Calculated properties

## fergusonite LaNbO₄ (C2/c)
PET-OMAD-S (machine-learned potential) results
bulk modulus B: 117 GPa
observed: bulk modulus = 111 GPa (high-pressure study to 3.3 GPa)

## galena (PbS) (Fm3̄m)
DFT (PBEsol) results
bulk modulus B: 60 GPa
observed: bulk modulus = 52.8 GPa